{"formula": "SrBi3Te4", "sg": "Pm-3m", "xc": "r²SCAN", "bandwidth of hyperbolic dispersion [eV]": 0.00, "minimum plasma energy over polarizations [eV]": 7.84}
{"formula": "KSnSb", "sg": "P63mc", "xc": "r2SCAN+rVV10 with independent particles and HSE06's gap", "IPA optical dielectric constant": 10.34, "spread in the absorption edge across light polarizations [eV]": 0.65, "photovoltaic efficiency limit for an absorber thickness of 500 nm [%]": 19.1, "linear absorption coefficient at a wavelength of 589 nm [per μm]": 19.25}
{"formula": "Ti2Au2Cd5", "sg": "I4/mmm", "case": "pair: Au Cd", "xc": "PET-MAD, in a cluster expansion on structures that the potential relaxed and DFT didn't", "remark": "or higher", "onset temperature of the fully disordered phase (ML-potential cluster expansion) [K]": 4000}
{"formula": "TaPb7Se2", "sg": "P3m1", "xc": "r2SCAN+rVV10", "magnetic moment [μB per atom]": 0.00}
{"formula": "PbGeS2", "sg": "Pmc2_1", "xc": "r2SCAN+rVV10", "lowest zone-centre optical mode frequency [cm-1]": 31, "ω_max(Γ) with LO–TO splitting [cm-1]": 343}
{"formula": "ZnTe", "sg": "P6_422", "xc": "r2SCAN+rVV10", "CBM effective mass [m0]": 0.19, "observed": "ZnTe (F-43m): electron mass 0.13 m_e"}
{"formula": "NaLaSe2", "sg": "R-3m", "xc": "r²SCAN", "calculated band gap [eV]": 2.53}
{"formula": "BaHgSbF", "sg": "P4/nmm", "xc": "r2SCAN+rVV10", "enthalpy of formation [eV/atom]": -1.92}
{"formula": "ThOS", "sg": "P4/nmm", "xc": "r²SCAN", "largest principal effective mass of holes [m0]": 0.98, "hole DOS mass [m0]": 1.37, "vertical energy spacing from the valence band edge to the next band below [eV]": 0.02, "smallest separation ΔE_min to the next band for near-edge hole states [eV]": 0.00}
{"formula": "KGaS2", "sg": "C2/c", "xc": "r²SCAN", "average volume per atom [Å³ per atom]": 27.1}
{"formula": "LiBe4", "sg": "P-3m1", "xc": "r²SCAN", "max. atomic moment [Bohr magnetons]": 0.05, "saturation magnetisation μ_0M_s [T]": 0.03, "absolute DOS spin polarization at E_F [%]": 45}
{"formula": "Zr2BP", "sg": "R-3m", "xc": "r²SCAN", "enthalpy of formation [eV/atom]": -1.13}
{"formula": "CaBeC", "sg": "P6_3/mmc", "xc": "r²SCAN", "volumetric mass density [g/cm^3]": 2.74, "E_coh per atom [eV/atom]": 4.50, "density of states at the Fermi level [per eV per atom]": 0.10}
{"formula": "CaCd2", "sg": "Imma", "xc": "r²SCAN", "average volume per atom [Å³ per atom]": 26.0}
{"formula": "BaZnTe2O7", "sg": "Ama2", "xc": "r²SCAN", "average volume per atom [Å³ per atom]": 14.2, "observed": "volume 14.12 Å³/atom (296 K, diffraction)"}
{"formula": "Sr2BeSb2", "sg": "Ibam", "xc": "derived from a calculation of masses (PBEsol's bands fitted to HSE06's, without spin-orbit coupling)", "limited density-of-states mass m_d for electrons with the HSE06 hybrid functional [m0]": 0.76}
{"formula": "KF", "sg": "Fm-3m", "xc": "r²SCAN", "high-frequency dielectric constant ε_∞": 1.94, "lowest zone-centre optical mode frequency [cm-1]": 193, "ω_max(Γ) with LO–TO splitting [cm-1]": 324, "observed": "electronic permittivity 1.85 (square of refractive index)"}
{"formula": "marcasite FeTe2", "sg": "Pnnm", "xc": "Boltzmann equation in r2SCAN", "average κ_L at 300 K (BTE, r2SCAN) [W/m-K]": 18.44, "phonon thermal conductivity for 50 nm grains at 300 K calculated with r2SCAN [W/m-K]": 7.6, "observed": "thermal conductivity 3.36 W/(m K) (polycrystal, 300 K, measured total)"}
{"formula": "CaLa3H8", "sg": "Pm-3m", "xc": "r²SCAN", "volumetric mass density [g/cm^3]": 4.38, "energy relative to competing phases [meV atom⁻¹]": 18, "E_coh per atom [eV/atom]": 3.42, "density of states at the Fermi level [per eV per atom]": 0.35}
{"formula": "YCuSi", "sg": "P6_3/mmc", "xc": "LDA", "average volume per atom [Å³ per atom]": 17.5, "observed": "volume 18.49 Å³/atom (diffraction)"}
{"formula": "KAlSi2O6", "sg": "P1", "xc": "r²SCAN", "remark": "without LO-TO splitting", "highest Γ-point phonon frequency [cm-1]": 1140}
{"formula": "Li2Ba4Cd3As6", "sg": "Cmcm", "xc": "r2SCAN+rVV10", "calculated band gap [eV]": 0.66}
{"formula": "Cd(SCN)2", "sg": "C2/m", "xc": "r2SCAN+D4", "enthalpy of formation [eV/atom]": 0.05, "observed": "Cd(SCN)2 (phase not stated): formation enthalpy 12.43 kcal/mol (298 K)"}
{"formula": "VO2F", "sg": "Cc", "xc": "r²SCAN", "remark": "without LO-TO splitting", "highest Γ-point phonon frequency [cm-1]": 1047}
{"formula": "Hg2Ta3S6", "sg": "Amm2", "xc": "r2SCAN+rVV10", "magnetic moment [μB per atom]": 0.00}
{"formula": "YAgPb2", "sg": "P4/mmm", "xc": "r²SCAN", "magnetic moment [μB per atom]": 0.00}
{"formula": "ordered K0.75Na0.25Cl", "sg": "Pm-3m", "xc": "r²SCAN", "magnetic moment [μB per atom]": 0.00}
{"formula": "AsTeI", "sg": "P3m1", "xc": "r2SCAN+rVV10", "volumetric mass density [g/cm^3]": 5.70, "energy relative to competing phases [meV atom⁻¹]": -30, "E_coh per atom [eV/atom]": 2.44}
{"formula": "Li2OsSi", "sg": "R-3m", "xc": "r²SCAN", "volumetric mass density [g/cm^3]": 6.93, "energy relative to competing phases [meV atom⁻¹]": 67, "E_coh per atom [eV/atom]": 4.22, "density of states at the Fermi level [per eV per atom]": 0.18}
{"formula": "Th2NPo", "sg": "R-3m", "xc": "the learned potential PET-MAD, at its own relaxed structure and not DFT's", "MLIP-relaxed volume [Å³ per atom]": 24.58, "MLIP formation energy (MLIP-relaxed structures) [eV/atom]": -1.233}
{"formula": "Li4CaN3H3", "sg": "Imm2", "xc": "r²SCAN", "enthalpy of formation [eV/atom]": -0.64}
{"formula": "TlInSeS", "sg": "P63/mmc", "xc": "r2SCAN+rVV10", "volumetric mass density [g/cm^3]": 7.09, "energy relative to competing phases [meV atom⁻¹]": 17, "E_coh per atom [eV/atom]": 3.37}